chalcopyrite ZnSnSb₂, (112) facet by r²SCAN+rVV10 (remark: may be polar) → surface energy 0.68 J/m²
orthorhombic GeSe₂ (space group Pna2₁, no. 33) by r²SCAN+rVV10 → formation energy -0.28 eV per atom; vs measured: GeSe2 (P21/c): formation enthalpy = -102 kJ/mol (by combustion calorimetry in fluorine)
monoclinic Ti₃V₂N₅ (space group P2/c, no. 13) by DFT (r2SCAN) → bulk modulus 279 GPa
orthorhombic Cu₄MgO₃ (space group Ima2, no. 46) by DFT (r2SCAN) → formation energy -1.01 eV per atom
tetragonal Fe₂Co₅Ga (space group P4/mmm, no. 123) by DFT-PBEsol → density 9.01 g/cm³, energy above competing phases 46 meV/atom, states at Fermi level 0.93 per eV per atom
AuAlWO6 (space group P21/m) by DFT (r2SCAN) → density 7.28 g/cm³, energy above competing phases 63 meV/atom, cohesive energy 5.48 eV/atom
perovskite PrCoO₃ (space group Pnma, no. 62) by DFT (r2SCAN) → volume 10.9 Å³ per atom; vs measured: volume = 10.89 Å³/atom (diffraction)
ScAlNb2N4 (space group P-3m1), (10-10) surface by DFT (r2SCAN) → work function 3.24 eV
cubic YPt₄In (space group F-43m, no. 216) by DFT (r2SCAN) → magnetic moment 0.00 μB per atom
monoclinic ordered BeSnAs₁.₅P₀.₅ (space group C2, no. 5), (11-1) facet by r²SCAN+rVV10 → surface energy 1.00 J/m²
orthorhombic AgFeO(SeO₃) (space group Pbca, no. 61) by r²SCAN+U+rVV10 → computed least direct gap 2.22 eV
orthorhombic Ti₄ZnN₂ (space group Cmcm, no. 63), (011) facet by DFT (r2SCAN) → surface energy 2.23 J/m²
cubic LiMnAs (space group F-43m, no. 216) by r²SCAN+rVV10 → formation energy -0.65 eV per atom
PbF (space group R-3m) by r²SCAN+rVV10 → largest atomic moment 0.06 μB, magnetisation 0.08 T, size of the spin polarisation at Fermi level 7 %
1T-CrS₂ by r²SCAN+rVV10 → largest atomic moment 2.43 μB, magnetisation 0.48 T, size of the spin polarisation at Fermi level 70 %, lead of parallel spins over the best other order 45 meV per magnetic atom
triclinic Sc₂O₂(SeO₃) (space group P-1, no. 2), non-spin-polarized by r²SCAN+rVV10 → bulk modulus 51 GPa